Be1 Cd1 S1 Se1 (P3m1)
functional: vdW-DF-cx
remark: doubtful
C44: 20.68 GPa
Poisson's ratio (Voigt–Reuss–Hill average): 0.199
polycrystalline longitudinal elastic wave velocity vl: 3.011 km/s
transverse elastic wave velocity in the polycrystal: 1.847 km/s
Debye temperature derived from elastic moduli: 221.5 K

Fe3 Mn1 (R-3m)
functional: PET-OMat-S (machine-learned potential)
C44: 73.10 GPa
Poisson's ratio (Voigt–Reuss–Hill average): 0.293
polycrystalline longitudinal elastic wave velocity vl: 5.815 km/s
transverse elastic wave velocity in the polycrystal: 3.147 km/s
Debye temperature derived from elastic moduli: 467.4 K

Ge1 Pd3 Ru3 Si2 (P-6)
functional: MACE-MPA-0 (machine-learned potential)
C44: 107.2 GPa
Poisson's ratio (Voigt–Reuss–Hill average): 0.351
polycrystalline longitudinal elastic wave velocity vl: 5.248 km/s
transverse elastic wave velocity in the polycrystal: 2.517 km/s
Debye temperature derived from elastic moduli: 347.5 K

Au (Fm-3m)
functional: DFT (r2SCAN)
C44: 26.64 GPa
Poisson's ratio (Voigt–Reuss–Hill average): 0.442
polycrystalline longitudinal elastic wave velocity vl: 3.117 km/s
transverse elastic wave velocity in the polycrystal: 1.005 km/s
Debye temperature derived from elastic moduli: 131.0 K
experimental value: C44 = 42 GPa (fcc, 298 K), Poisson's ratio = 0.42 (hard drawn), longitudinal speed of sound = 3240 m/s (293 K, hard drawn), transverse speed of sound = 1.2 km/s (polycrystal, 295 K), Debye temperature = 165 K (low-temperature value)